Computed values

Ba$_{3}$LaLu$_{2}$ScO$_{9}$ (I4mm) was studied in r2SCAN, where its E$_{f}$ equals -3.4 eV per atom.
KSr2Hg2V3O12 (I41/acd) was studied in r2SCAN, where its E$_{f}$ equals -2.4 eV per atom.
LiMo$_{2}$N$_{3}$ (P6$_{3}$/mcm) was studied in r2SCAN, where its E$_{f}$ equals -0.8 eV per atom.
Within r2SCAN+rVV10, ilmenite-type ZnSnO$_{3}$ is found to have an E$_{f}$ of -1.8 eV per atom.
Mn$_{3}$NbO$_{8}$ (P2) was studied in HSE06, where its E$_{f}$ equals -2.0 eV per atom.
Li$_{4}$Si$_{2}$H (Cmmm) was studied in r2SCAN, where its E$_{f}$ equals -0.3 eV per atom.
Pt$_{2}$Al (I4/mmm) was studied in r2SCAN, where its E$_{f}$ equals -0.9 eV per atom. When Pt2Al (Pmma) is measured, the formation enthalpy is -264 kJ/mol (quoted from the de Boer 1988 and Pretorius 1991 compilations).
BaPd (Pm-3m) was studied in r2SCAN, where its E$_{f}$ equals -0.5 eV per atom.
Within r2SCAN, Ti$_{10}$O$_{13}$N$_{3}$ (Cm) is found to have an E$_{f}$ of -2.9 eV per atom.
Within r2SCANh, RbHf$_{6}$(CN$_{2}$)$_{2}$F$_{21}$ (Cm) is found to have an E$_{f}$ of -3.3 eV per atom.
Cu$_{2}$Au$_{2}$SiSe$_{4}$ (I222) was studied in r2SCAN+D4, where its E$_{f}$ equals -0.2 eV per atom.
Ca$_{4}$(O$_{2}$)F$_{6}$ (Cmmm) was studied in r2SCAN+rVV10, where its E$_{f}$ equals -3.7 eV per atom.
TiSn$_{2}$O$_{4}$ (P4$_{2}$/mbc) was studied in r2SCAN+U, where its E$_{f}$ equals -2.2 eV per atom.
Within r2SCAN, CoTiSe (F-43m) (spin polarisation off) is found to have an E$_{f}$ of -0.4 eV per atom.
Within r2SCAN+rVV10, Cu$_{6}$HfTaTe$_{7}$I (R3m) is found to have an E$_{f}$ of -0.2 eV per atom.
Within r2SCAN+rVV10, Bi$_{4}$InS$_{7}$ (Cm) is found to have an E$_{f}$ of -0.4 eV per atom.
Within r2SCAN+U, TlCo4NbO7 (P63mc) is found to have an E$_{f}$ of -1.7 eV per atom.
Within r2SCAN, Pa$_{2}$BeB$_{10}$ (I4/mmm) is found to have an E$_{f}$ of -0.5 eV per atom.
Within r2SCAN, K$_{4}$PtHf$_{4}$O$_{12}$ (P-3m1) is found to have an E$_{f}$ of -2.8 eV per atom.
Within r2SCAN, Ba5Ga6O14 (Cmc21) is found to have an E$_{f}$ of -2.5 eV per atom.
Within r2SCAN, Mg$_{2}$AsN$_{3}$ (Cmc2$_{1}$) is found to have an E$_{f}$ of -0.7 eV per atom.
Ca2(O2)Cl2 (C2/m) was studied in r2SCAN+rVV10, where its E$_{f}$ equals -2.5 eV per atom.
gamma-TaON was studied in r2SCAN, where its E$_{f}$ equals -2.1 eV per atom.
Mg2In4Se3S5 (R3m) was studied in r2SCAN+rVV10, where its E$_{f}$ equals -1.0 eV per atom.